We ran DFT (r2SCAN) on BaV6O11 (P63/mmc, No. 194) and found that its cohesive energy is 6.17 eV per atom.

When phenakite (Be2SiO4) is calculated with DFT (PBE), the elastic constant C33 is 369 GPa, the elastic constant C44 is 85.0 GPa and the elastic constant C66 is 89.6 GPa. When it is measured, the C33 is 391 GPa (phenacite, single crystal, 298 K) and the C44 is 91.4 GPa (phenacite, single crystal, 298 K).

We ran revTPSS on BiTaO4 (Pnna) and found that its lattice constant a is 5.671 Å, its lattice constant b is 11.785 Å and its lattice constant c is 4.992 Å. In experiments on it, a = 5.638, b = 11.773, c = 4.961 Å (diffraction, on the paper's own axes).

We ran HSEsol on zinc-blende CdTe (F-43m, No. 216) and found that its computed least direct gap is 1.51 eV. In experiments on it, the band gap is 1.45 eV (bulk).